DFT-PBE run on Bi2 Fe1 Se4, ultrathin sheet, under an in-plane biaxial strain of +1.5% finished: average DOS within approximately ±0.2 eV of the Fermi level = 0.770 states/eV per atom, spin polarization ratio near the Fermi energy = -1.38 %, largest local spin magnetic moment μ_spin = 0.492 μB
DFT (LDA) run on 2H-CuGaO2 in P63/mmc, (11-20) in-plane biaxial strain of -1% (remark: doubtful) finished: direction-averaged hole mass m_h (harmonic mean) = 2.857 m_0
vdW-DF-cx run on As1 In2 P1 in R3m finished: atomic volume = 27.5 Å3/atom
PET-OMat-S (machine-learned potential) run on Li1 Ni2 O4 Sc1 in P4/mmm finished: atomic volume = 10.3 Å3/atom
DFT-PBEsol run on Al3 Ga1 N4 in P-43m, strained +1.8% in shear between [001] and [110] finished: energy relative to the unstrained structure = 1.854 meV atom⁻¹, τ_shear = 3.090 GPa
DFT-PBE run on Fe1 K1 O6 Ti2 in P4/mmm finished: softest optical mode frequency at q = 0 (negative if unstable) = -273.9 cm⁻¹
DFT-PBEsol run on Ga1 In2 O6 Sc1 in R3, (10-10) in-plane biaxial strain of -3% (remark: doubtful) finished: energy relative to the unstrained structure = 18.07 meV atom⁻¹
DFT-PBEsol run on Ge1 O6 Si2 in C222 finished: cell parameter a = 5.132 Å, b lattice parameter = 9.031 Å, c lattice constant = 5.657 Å, crystallographic density D_x = 2.847 g/cm³, mean NN distance = 1.627 Å, minimum first-shell coordination distance d_min of Ge = 1.730 Å
DFT-PBE run on ScAl3O6 in R3 finished: conduction-band effective mass = 2.59 m_0
GW (G0W0 from PBEsol) run on cubic BaZrO3 in Pm-3m, -1.5% biaxial strain in the (001) plane finished: calculated band gap E_g = 4.68 eV [experiment: unstrained BaZrO3 (Pm-3m): band gap = 4.97 eV (powder, 295 K, diffuse reflectance)]
DFT-HSE06 run on Mo1 Se1 Te1, ultrathin sheet finished: electron affinity (EA) = 3.76 eV
DFT-PBEsol run on O6 Re1 W1 in P4/mmm, initial symmetry Pmm2 finished: atomic volume = 13.6 Å3/atom
DFT-PBE run on hcp Hf in P63/mmc, at 1.5 GPa finished: calculated band gap E_g = 0.00 eV [experiment: Hf (P63/mmc) at ambient pressure: band gap = 0 eV (a metal, no gap)]
RPBE run on Al2 As1 Sb1 in P-4m2 finished: conduction-band effective mass = 0.11 m_0
DFT-PBEsol run on Pt1 Si2 Ti1 in P21/m, (001) in-plane biaxial strain of +0.75% finished: average DOS within approximately ±0.2 eV of the Fermi level = 0.325 states/eV per atom, energy relative to the unstrained structure = 1.190 meV atom⁻¹, average in-plane stress (σ_xx + σ_yy)/2 (tensile > 0) = 1.721 GPa
PBE+D3(BJ) run on Hf1 Se4 Zr1 in P-3m1 (remark: without LO-TO splitting) finished: maximum zone-center phonon frequency (no LO-TO splitting) = 258 cm⁻¹
DFT-r2SCAN run on C1 Ge1 Sn1 Zr1 in R3m finished: calculated band gap E_g = 0.00 eV
DFT-r2SCAN run on Cs2PbPBr in Cmmm finished: atomic volume = 43.6 Å3/atom
DFT-r2SCAN run on Bi2 Fe1 O6 Ru1 in R3 finished: average DOS within approximately ±0.2 eV of the Fermi level = 0.358 states/eV per atom, spin polarization ratio near the Fermi energy = -99.98 %, largest local spin magnetic moment μ_spin = 3.935 μB
SevenNet-0 (machine-learned potential) run on Nb1 O5 W1 in Amm2 finished: atomic volume = 14.3 Å3/atom
MS2 run on LaYH6O6 in P-6, +2.4% biaxial strain in the (0001) plane, other dimensions held finished: conduction-band effective mass = 0.58 m_0
DFT-HSE06 run on orthorhombic perovskite MgTiO3 in Pnma finished: calculated E_g (direct) = 3.961 eV [experiment: MgTiO3 (geikielite, R-3): band gap = 3.7 eV]
DFT-PBEsol run on Pb3 Se1 Sn1 Te3 in P4/mmm, [110] axis strained by +1%, remaining dimensions unchanged finished: mean NN distance = 3.102 Å, minimum first-shell coordination distance d_min of Te = 3.119 Å, largest Te–ligand distance in the first coordination shell = 3.266 Å
DFT-PBE run on rock-salt ZrN in Fm-3m finished: cell parameter a = 4.584 Å, crystallographic density D_x = 7.255 g/cm³, mean NN distance = 2.292 Å [experiment: a = 4.619 Å (cubic), density = 7.349 g/cm³ (NaCl type, X-ray density)]
DFT-PBE run on RuCo3Si4 in R3, +4.5% shear strain between [0001] and [1-100] finished: average DOS within approximately ±0.2 eV of the Fermi level = 0.639 states/eV per atom, spin polarization ratio near the Fermi energy = -25.56 %, largest local spin magnetic moment μ_spin = 0.184 μB
PBE+U run on Co1 O3 Rb1 Tl2 in Pmmn finished: largest local spin magnetic moment μ_spin = 2.840 μB
revPBE run on Al1 Fe1 in Pm-3m, +1.6% (001) biaxial strain, out-of-plane dimension fixed finished: net magnetic moment μ = 0.37 μ_B/atom
r2SCAN+rVV10 run on PbSiAs2 in R3m, at 3 GPa finished: calculated band gap E_g = 0.00 eV
DFT-PBE run on Ca5 Cr2 Hg1 in Ibam finished: ΔH_f = 0.14 eV per atom
DFT-r2SCAN run on Hf1 Te2 in P-3m1 finished: average DOS within approximately ±0.2 eV of the Fermi level = 0.223 states/eV per atom, avg. Fermi velocity v_F = 4.716 10⁵ m/s
DFT-PBEsol run on Hf1 O6 Pb2 Ti1 in P4/mmm (remark: doubtful: it includes the strain energy of another functional's geometry) finished: ΔH_f = -2.41 eV per atom
DFT-PBEsol run on Mo2 Nb1 W1 in Pm finished: average DOS within approximately ±0.2 eV of the Fermi level = 0.440 states/eV per atom